Computed values

With DFT (r2SCAN), we obtain for Eu₂ZnH₄Br₂ (#15) a calculated minimum direct band gap of 1.22 eV. Calculations on Pb₅V₃O₁₂Cl (#176) with hybrid DFT (HSE06) yield a calculated minimum direct band gap of 3.98 eV. As measured, Pb5V3O12Cl (P63/m) has a band gap of 2.99 eV (powder, diffuse reflectance). Calculations on Mg₆SiSb₂Te (#4) with DFT-PBE yield a calculated minimum direct band gap of 1.11 eV. With r2SCAN+U+rVV10, we obtain for MnZrBr6 (R3) a calculated minimum direct band gap of 2.62 eV. With hybrid DFT (HSE06), we obtain for Ca₃Mg₃Sb₄ (#160) a calculated minimum direct band gap of 1.88 eV. With hybrid DFT (HSE06), we obtain for K₂Ga₂O(BO₃)₂ (#150) a calculated minimum direct band gap of 5.66 eV, a mass density of 3.11 g/cc and an energy above the convex hull of competing phases of -22 meV/atom. Calculations on SrSiF₆ (strontium fluorosilicate) (#148) with r2SCAN0 yield a calculated minimum direct band gap of 11.46 eV, a mass density of 3.48 g/cc and an energy above the convex hull of competing phases of 29 meV/atom. With hybrid DFT (HSE06), we obtain for CaCu₂S₂ (#58) a calculated minimum direct band gap of 2.17 eV.